Computed values

When Cr3Si-type Nb3Rh (+2% equibiaxial strain in (111)) is calculated with WC, the volume is 17.0 A^3/atom. When unstrained Nb3Rh (Pm-3n) is measured, the volume is 16.73 Å³/atom (diffraction).
When Mg5ZnO6 (P-4m2) is calculated with mBEEF, the volume is 14.4 A^3/atom.
We ran HISS on Hf2WAu (Cmmm) and found that its volume is 18.9 A^3/atom.
We ran mBEEF on CuPtSb (F-43m) and found that its volume is 18.3 A^3/atom.